| Formula | Symmetry | System | Theory | Atomic volume [A^3/atom] | observed |
|---|---|---|---|---|---|
| tetragonal HgRb$_{2}$F$_{4}$ | I4/mmm | 1 GPa | PET-OMAD-S (machine-learned potential) | 20.0 | - |
| bcc Nb | - | - | revPBE | 18.4 | volume 18.56 Å³/atom (diffraction) |
| Si3C2Ge | P3m1 | - | GGA-PBE | 13.2 | - |
| monoclinic Mg$_{2}$PbSeTe$_{2}$ | Cm | - | GGA-PBEsol | 33.4 | - |
| monoclinic B$_{12}$GeC$_{2}$ | Cm | uniaxially strained by +1.2% along [001] | GGA-PBEsol | 8.1 | - |
| tetragonal Nb$_{2}$Hf$_{2}$CN$_{3}$ | I4/mmm | 10 GPa | r2SCAN meta-GGA | 11.0 | - |
| monoclinic PtTi$_{3}$Si$_{4}$ | Pm | - | GGA-PBEsol | 14.5 | - |
| cubic GeTiO$_{4}$ | F$\bar{4}$3m | - | GGA-PBE | 23.1 | - |